Ga2B2N2SbAs (space group Cm, #8) by DFT-HSE06 → average volume per atom 14 A^3/atom
La2CCl2 (space group P-3m1, #164) by rVV10 → compression modulus 37 GPa
Na2Mg2Si2O7 (space group P-31m, #162) by TM (remark: doubtful) → hole effective mass m_h* harmonically averaged over directions 1.659 m0
CuGa3As2Te2 (space group P-4m2), +0.5% biaxial strain in the (110) plane by HISS → theoretical bandgap energy 1.3 eV
CsLaTe2 (space group R3m) by TASK → m_e* 0.85 m0
In4GeS3 (space group I4/mmm, #139), uniaxially strained by +2% along [100] by DFT-PBEsol → lowest Γ-point phonon frequency excluding acoustic modes (imaginary reported as negative) 38.35 cm^-1
ReFeB2 (space group Amm2, #38) by SevenNet-l3i5 (machine-learned potential) (remark: without LO-TO splitting) → maximum zone-center phonon frequency (no LO-TO splitting) 625 cm^-1
La3TlC (space group Pm-3m, #221) by DFT-PBEsol → average volume per atom 28 A^3/atom
Sr2Ga3Ge (space group Pmm2) by AM05 → formation energy per atom -0.5 eV/atom
W3Cu2 (space group I4/mmm) by DFT-r2SCAN (remark: without LO-TO splitting) → maximum zone-center phonon frequency (no LO-TO splitting) 213 cm^-1
K3Ta2NbO9 (space group Cmmm) by SevenNet-l3i5 (machine-learned potential) → average volume per atom 13 A^3/atom
HfGe (space group P6_3/mmc, #194), initial structure: NiAs type by DFT-HSE06 → density of states within about 0.2 eV of the Fermi energy 0.285 states/eV per atom, average Fermi velocity 5.933 10⁵ m/s
CaGaSiN (space group P4/nmm, #129) by TPSS → density of states within about 0.2 eV of the Fermi energy 0.181 states/eV per atom
zinc blende PbS by DFT-PBEsol → average volume per atom 35 A^3/atom [experiment: PbS (Fm-3m): volume = 25.91 Å³/atom (150 K, diffraction)]
NaRb2TlCl6 (space group R-3) by HISS → theoretical lowest direct bandgap 4.111 eV
β-BeO, uniaxially strained by +1% along [110] by DFT-PBEsol → average volume per atom 7 A^3/atom [experiment: unstrained BeO (P42/mnm): volume = 6.97 Å³/atom (diffraction)]